Simulation summary

delta3-molybdenum mononitride / PBE0 / unit-cell edge length a 5.695 Å / c-axis lattice parameter 5.602 Å [experiment: a = 5.742, c = 5.619 Å (hexagonal delta, powder XRD)]
c-trizirconium tetranitride [I-43d, No. 220] / r2SCAN+D3 / unit-cell edge length a 6.745 Å [experiment: a = 6.74 Å (powder)]
rock salt thulium(II) telluride [Fm-3m, No. 225], valence configuration includes 4f / PBE0 / unit-cell edge length a 6.414 Å [experiment: a = 6.353 Å]
lithium trihydrogen selenite [Pc, No. 7] / rVV10 / unit-cell edge length a 5.482 Å / cell length b 7.906 Å / c-axis lattice parameter 7.150 Å / unit cell parameter beta 122.14 degrees
goslarite (ZnSO4·7H2O) / revPBE / unit-cell edge length a 6.930 Å / cell length b 12.178 Å / c-axis lattice parameter 12.682 Å
L10 RhTi / OFR2 / unit-cell edge length a 2.929 Å / c-axis lattice parameter 3.388 Å [experiment: a = 2.951, c = 3.354 Å (diffraction)]
cubic diindium trioxide / optB88-vdW / unit-cell edge length a 10.248 Å [experiment: a = 10.117 Å (cubic bixbyite, single crystal, flux-grown)]
dirhodium trioxide [R-3c, No. 167] / DFT (LDA) / unit-cell edge length a 5.067 Å / c-axis lattice parameter 13.681 Å [experiment: a = 5.127 Å (I, corundum, 298 K)]